DFT results

Crystal, Space group, Case, experiment, Theory, Remark, Result
(110) B2 MnPd surface, -, 13.0 Å thick film, -, DFT (PBEsol), not the ground state, E_surf 1.56 J/m2
Sr2CuO2Br2, I4/mmm, -, "a = 3.991, c = 17.136 Å (diffraction)", PBE+D3(BJ), -, lattice parameter a 3.991 Å; cell parameter along the c axis 17.11 Å
InGa2Al3As2P4, P1, -, -, DFT (PBEsol), -, heat of formation -0.41 eV/atom
(110) HfZr2CN2 surface, I4mm, 6.9 Å thick film, -, SevenNet-l3i5 (machine-learned potential), -, E_surf 1.42 J/m2
15R-silicon carbide, -, -, "a = 3.08, c = 37.82 Å (15R)", DFT (r2SCAN), -, lattice parameter a 3.078 Å; cell parameter along the c axis 37.77 Å
Ga2SeS, P-3m1, "free-standing 2D crystal, layer count 1", -, optB88-vdW, doubtful, conduction band minimum below the vacuum level 4.28 eV
(010) marcasite-type osmium diphosphide surface, Pnnm, 5.9 Å thick film, -, PET-MAD-S 1.6 (machine-learned potential), -, E_surf 2.14 J/m2
In2GaSeS3, P3m1, "free-standing 2D crystal, layer count 1", -, PBEsol+D3(BJ), doubtful, E_vac − EF 3.68 eV
HfPtSi2, Pmc2_1, "substitutional Au impurity at the Pt site (AuPt), ε_biaxial = -1.2%, strain plane (010) in the ordered-cell basis, Au doping level 25%", -, DFT (PBE), "doubtful: the average over energy may be far from the value at the Fermi level itself, and can even change the other way", average DOS within approximately ±0.4 eV of the Fermi level 0.471 states/eV per atom
ZrTiRe4, P63mc, -, -, DFT (r2SCAN), -, average volume per atom 16.8 Å^3/atom
(10-11) titanium dioxide surface, P3_121, 7.8 Å thick film, "TiO2 (rutile, P42/mnm): mean surface energy 2.2 J/m² (surface enthalpy)", Buckingham (force field), -, E_surf 0.36 J/m2
Ba3SrF4Cl4, I4mm, -, -, PBE+D3(BJ), -, hole effective mass (harmonic mean over directions) 1.833 m_e
Cd2ZnS2Se, Imm2, "(100) surface, 8.1 Å film", -, HSE06@PBE, -, conduction band minimum below the vacuum level 3.87 eV
hcp Tc, P63/mmc, "(0001) surface, 17.6 Å film", -, DFT (PBE), -, average DOS within approximately ±0.2 eV of the Fermi level 0.852 states/eV per atom
(0001) A-type lutetium oxide surface, P-3m1, 17.3 Å thick film, -, r2SCAN+D3(BJ), -, E_vac − E_VBM 6.92 eV
ZnAl2, P-3m1, "substitutional In impurity at the Al site (InAl) (next to 12 Al), 1 out of 16", -, DFT-LDA, doubtful: it includes the strain energy of another functional's geometry, substitutional energy 0.76 eV
Zr3GeSi2N8, Pm, -, -, mBJ, -, theoretical band-gap energy 2.64 eV
(11-20) WC-type niobium nitride surface, -, 8.7 Å thick film, -, rev-vdW-DF2, doubtful: it includes the strain energy of another functional's geometry, E_surf 3.33 J/m2
(10-10) w-boron nitride surface, P6_3mc, 6.6 Å thick film, "bulk BN (hexagonal, P63/mmc): band gap 6.0 eV", PBE0@PBE, -, theoretical band-gap energy 6.19 eV
CsMn2P2, I4/mmm, "(101) surface, 7.4 Å film", -, SevenNet-0 (machine-learned potential), -, E_surf 0.83 J/m2
nickel aluminate, Fddd, "neutral Ni antisite on the Al site (NiAl), 28-atom supercell", -, DFT (PBEsol), doubtful, average DOS within approximately ±0.4 eV of the Fermi level 0.411 states/eV per atom; spin polarization ratio near the Fermi energy -99.20 %; total spin magnetic moment of the cell 7 μB; highest spin moment of any atom 1.485 μB
barium hexafluorogermanate, R-3m, -, volume 13.63 Å³/atom (diffraction), PET-OMat-S (machine-learned potential), -, average volume per atom 14.6 Å^3/atom
K4HgP2, R-3m, "(11-20) surface, 11.2 Å film", -, PET-OMat-S (machine-learned potential), -, E_surf 0.25 J/m2
Mg3ZnS4, P-6m2, -, -, DFT (PBEsol), -, lattice parameter a 4.220 Å; cell parameter along the c axis 10.57 Å